1. ordered In₀.₅Ga₀.₅F₃ (R3̄, rhombohedral): r²SCAN theoretical smallest direct gap 5.595 eV
2. LiAlS₂ (lithium aluminum disulfide) (P3̄m1, trigonal): DD-r2SCANH theoretical E_gap 4.28 eV
3. solid hydrogen peroxide (HO), +2.4% biaxial strain in the (110) plane: r2SCAN+D3(BJ) E(ε) − E(0) 1.186 meV per atom, mean in-plane stress σ∥ (positive = tensile) 0.991 GPa
4. CsCaSCl (R3m, rhombohedral): optPBE-vdW (remark: doubtful) direction-averaged hole mass mh (harmonic mean) 1.814 m0
5. Pt₂VNb (P4/mmm, tetragonal): MS-B86bl formation energy -0.70 eV atom⁻¹
6. AgAuIn2 (P-3m1): GGA-PBEsol (remark: without LO-TO splitting) maximum zone-center phonon frequency (no LO-TO splitting) 168 cm-1
7. CdIrSr₂ (Cm, monoclinic), +0.75% biaxial strain in the (001) plane: GGA-PBEsol lowest zone-center optical phonon frequency (negative if imaginary) 78.96 cm-1
8. Ga₂AlPAs₂ (I4̄m2, tetragonal), +3% uniaxial strain along [100], other dimensions held: HSE theoretical E_gap 1.88 eV
9. CuLa₂Si (Pmmm, orthorhombic), on the lattice of La2AgSi: MS-B86bl near-Fermi-level density of states (DOS, window half-width ≈ 0.2 eV) 0.743 states/eV per atom, ⟨vF⟩ 3.372 10⁵ m/s
10. LuTe (P-6m2): SCAN near-Fermi-level density of states (DOS, window half-width ≈ 0.2 eV) 0.972 states/eV per atom, ⟨vF⟩ 3.889 10⁵ m/s
11. Al2O3 (Cmc21), +3% biaxial strain in the (001) plane: GGA-PBEsol (remark: without LO-TO splitting) maximum zone-center phonon frequency (no LO-TO splitting) 987 cm-1; vs experimental value: unstrained Al2O3 (corundum, R-3c): highest zone-centre phonon = 751 cm⁻¹ (ceramic, Raman backscattering)
12. In₂O₃ (diindium trioxide) (Pbcn, orthorhombic), +3% biaxial strain in the (010) plane: r²SCAN theoretical E_gap 1.30 eV; vs experimental value: unstrained In2O3 (cubic bixbyite, Ia-3): band gap = 2.7 eV (single crystal, photoemission)
13. SnGaMg₄ (P4/mmm, tetragonal): GGA-PBEsol near-Fermi-level density of states (DOS, window half-width ≈ 0.2 eV) 0.350 states/eV per atom, arithmetic mean of the Voigt and Reuss shear moduli 27.15 GPa, Young's modulus E in the Hill approximation 67.50 GPa, elastic constant C11 80.00 GPa, elastic constant C12 20.96 GPa, elastic constant C13 29.01 GPa
14. Cu₅Pd₃ (Cmmm, orthorhombic), +2.4% uniaxial strain along [001]: optB86b-vdW near-Fermi-level density of states (DOS, window half-width ≈ 0.2 eV) 0.386 states/eV per atom
15. GaHf₂O (R3m, rhombohedral), on the lattice of Ti2GaO: r2SCAN+D3(BJ)-ATM near-Fermi-level density of states (DOS, window half-width ≈ 0.2 eV) 0.730 states/eV per atom, ⟨vF⟩ 2.722 10⁵ m/s
16. PbSr₄Te₅ (I4/m, tetragonal): HISS theoretical E_gap 2.50 eV